formula; symmetry; system; theory; remark; result; experiment
hexagonal manganese(III) iodide (MnI3); P63/mcm; -; PBEsol+SOC; -; "highest spin magnetic moment among all atomic sites 3.821 μ_B; maximum absolute site-resolved orbital moment m_orb 0.095 μ_B"; -
RbKC2O2; Cmcm; -3% uniaxial strain along [010]; DFT (PBEsol); -; CBM effective mass 0.64 m_0; -
IrGe; P63/mmc; -; HSEsol; without LO-TO splitting; highest optical phonon frequency at Γ 229 cm⁻¹; -
hexagonal hafnium(III) nitride (HfN); P63/mmc; -2.25% uniaxial deformation along [0001]; hybrid DFT (HSE06); -; cell volume per atom 11.4 A^3/atom; unstrained HfN (Fm-3m): volume 11.53 Å³/atom (diffraction)
orthorhombic C2H6Cl5TaTe; Cmc21; -; DFT (LDA); doubtful: it includes the strain energy of another functional's geometry; enthalpy of formation -0.72 eV/atom; -
orthorhombic CuFe3; Cmcm; -; DFT (PBEsol); -; "VRH shear modulus G 48.32 GPa; VRH-averaged elastic modulus E 132.8 GPa; highest Γ-point phonon frequency of the simulation cell 309.0 cm⁻¹; Poisson's ratio (Hill) 0.374; polycrystalline longitudinal elastic wave velocity v_l 5.310 km/s; polycrystalline transverse sound velocity 2.378 km/s"; -
hexagonal Fe6BSi2; P-62m; -1.5% biaxial strain parallel to (0001); hybrid DFT (HSE06); -; net magnetic moment μ 1.62 μ_B/atom; -
tetragonal GaMg2O4; I4/mmm; -; DFT (r2SCAN); -; enthalpy of formation -1.94 eV/atom; -
orthorhombic Co4Ir2MoTa; Cmmm; -; DFT (r2SCAN); -; "density of states N(E) averaged over approximately E_F ± 0.2 eV 0.455 states/eV per atom; spin polarization P close to the Fermi level -33.54 %; highest spin magnetic moment among all atomic sites 0.813 μ_B"; -
cubic VSrO3; Pm-3m; +1.5% uniaxial deformation along [110]; DFT (PBEsol); doubtful; net magnetic moment μ 0.06 μ_B/atom; -
LaAlSe2; Cm; -; PET-OMat-S (machine-learned potential); -; enthalpy of formation -1.38 eV/atom; -
tetragonal CuYC; P42/mmc; -; DFT (PBEsol); without LO-TO splitting; highest optical phonon frequency at Γ 756 cm⁻¹; -